Simulation summary

## Ga$_{4}$BAs$_{3}$Sb$_{2}$ (R3m), at the lattice parameters of Al$_{4}$BAs$_{3}$Sb$_{2}$
r2SCAN results
electronic density of states near the Fermi level (within about 0.2 eV): 0.051 states/eV per atom

## HfTiN2O (I4mm), +0.8% biaxial strain in the (110) plane
PBEsol results
strain energy: 2.164 meV/atom
direction-averaged in-plane stress σ$_{ip}$ (positive for tension): 2.944 GPa

## BaCuZnIn (R3m)
r2SCAN results
calculated density: 6.042 g/cm3
mean nearest-neighbour (NN) spacing: 2.849 angstrom
lattice parameter along the a axis: 4.450 angstrom
lattice constant c: 18.32 angstrom
Cu-site bond length averaged over the 6 nearest neighbours: 2.658 angstrom

## BaRh2Cu3 (P6/mmm)
HSE06 results
electronic density of states near the Fermi level (within about 0.2 eV): 0.426 states/eV per atom
isotropic shear modulus μ (Hill approximation): 33.54 GPa
Young's modulus (Voigt–Reuss–Hill average): 90.48 GPa
C$_{11}$: 121.0 GPa
C$_{12}$: 82.88 GPa
C$_{13}$: 76.76 GPa

## CsLiSe (P-6m2)
r2SCAN results
volume per atom: 31 Å^3/atom

## PtTiTe3S (P3m1)
r2SCAN+SOC results
magnetization M: 0.0 Bohr magnetons per atom

## LiZrIn6 (P4/mmm)
PET-MAD-S 1.6 (machine-learned potential) results
K$_{0}$: 58 GPa

## HgZn$_{3}$SeTe$_{3}$ (Pmm2), [100], [010] shear strain component = +3.38%
TASK results
calculated band-gap energy: 1.4 eV

## ScNiBi (F-43m), on the lattice of YNiBi
PBEsol results
mean nearest-neighbour (NN) spacing: 2.767 angstrom
Sc-site bond length averaged over the 4 nearest neighbours: 2.767 angstrom

## Au$_{2}$HgSiTe$_{4}$ (I$\bar{4}$2m)
r2SCAN results
formation energy per atom: -0.1 eV/atom

## Cd$_{3}$Al$_{2}$Se$_{6}$ (R3)
PBEsol results
electron effective mass m*: 0.15 mₑ

## Zn$_{4}$As$_{2}$IBr (I$\bar{4}$), biaxially strained by -0.8% in the (100) plane
r2SCAN results
strain energy: 0.542 meV/atom
direction-averaged in-plane stress σ$_{ip}$ (positive for tension): -0.421 GPa

## AlCu (P2$_{1}$/m)
BEEF-vdW results
volume per atom: 14 Å^3/atom
lab value: AlCu (C2/m): volume 14.03 Å³/atom (diffraction)

## Ag4I3Cl (Pm-3m)
PBEsol results
Θ$_{D}$ (elastic): 156.2 K

## NaZr$_{2}$BiTe$_{2}$ (R$\bar{3}$m), at 1.5 gigapascals
LDA results
electronic density of states near the Fermi level (within about 0.2 eV): 0.418 states/eV per atom

## ScNbSe4 (P2/c)
SevenNet-l3i5 (machine-learned potential) results
remark: without LO-TO splitting
highest-frequency Γ mode without LO–TO splitting: 250 1/cm